DFT results

Within LDA, SnZrBa<sub>2</sub>O<sub>6</sub> (#225) is found to have a volume of 14.0 Å³/atom.
Within LAK, Na<sub>2</sub>SeI<sub>4</sub> (#139) is found to have a volume of 38.5 Å³/atom.
WN (P63/mmc) was studied in PET-OMat-S (machine-learned potential), where its volume equals 10.2 Å³/atom. Measurements on WN (P-6m2) find a volume of 10.23 Å³/atom (diffraction).
Within PBEsol, NiTi<sub>2</sub>B<sub>2</sub> (#127) is found to have a volume of 10.2 Å³/atom.
Within SevenNet-0 (machine-learned potential), SnCu<sub>2</sub>MgSe<sub>4</sub> (#82) is found to have a volume of 24.7 Å³/atom.
GaZr<sub>5</sub> (#123) was studied in LDA, where its volume equals 20.4 Å³/atom.
Within BLYP, YNi2Zn3 (P6/mmm) is found to have a volume of 15.6 Å³/atom.
Within HSEsol, Zn<sub>4</sub>Zr<sub>4</sub>CdMg<sub>3</sub> (#107) is found to have a volume of 19.1 Å³/atom.